LaIrSbO6 (space group #163) by r²SCAN → density of states within about 0.4 eV of the Fermi energy 0.408 states/eV per atom, spin polarization P close to the Fermi level -69.67 %, largest atomic spin magnetic moment 0.655 μ_B
MnSb2O6 (space group #136) by TM (remark: not the ground state) → calculated energy band gap 0.00 eV [observed: MnSb2O6 (P321): band gap = 1.78 eV (nanostructure, photoacoustic spectroscopy)]
Ag4Cd5Al (space group #123) by PBEsol → mean atomic volume 18.4 Å3/atom
HfZr2VN4 (space group #8) by PBEsol → calculated energy band gap 0.00 eV
SrMg3SnN4 (space group #8) by WC → mean atomic volume 14.4 Å3/atom
C6H14N2Te10 (space group #2) by r2SCAN+D3(BJ) → enthalpy of formation 0.25 eV atom⁻¹
Lu2CCl2 (space group R-3m), +2% uniaxial strain along [1-100], other dimensions held by rev-vdW-DF2 (remark: doubtful) → hole effective mass (harmonic mean over directions) 0.948 mₑ
PtCu6In (space group #187) by r2SCAN-L (remark: doubtful: it includes the strain energy of another functional's geometry) → enthalpy of formation -0.05 eV atom⁻¹
Co3PtNi2 (space group #156) by LDA → enthalpy of formation 0.07 eV atom⁻¹
SnAsSe2 (space group #11), constrained to the SnSbSe2 lattice by HSE06 → density of states within about 0.2 eV of the Fermi energy 0.177 states/eV per atom
Sc2PtGa (space group #123), constrained to the Sc2CoGa lattice by PBEsol (remark: doubtful: differences from other cells or methods may come from unequal k-meshes, smearings or other settings) → C44 86.68 GPa
FeSnPb2O6 (space group #148), R-3-type order, 100% pairs of dissimilar atoms by rVV10 (remark: doubtful) → largest normal-mode wavenumber at the simulation cell's Brillouin-zone center 596.1 cm⁻¹, relative energy vs. R3 ordering 0.389 meV atom⁻¹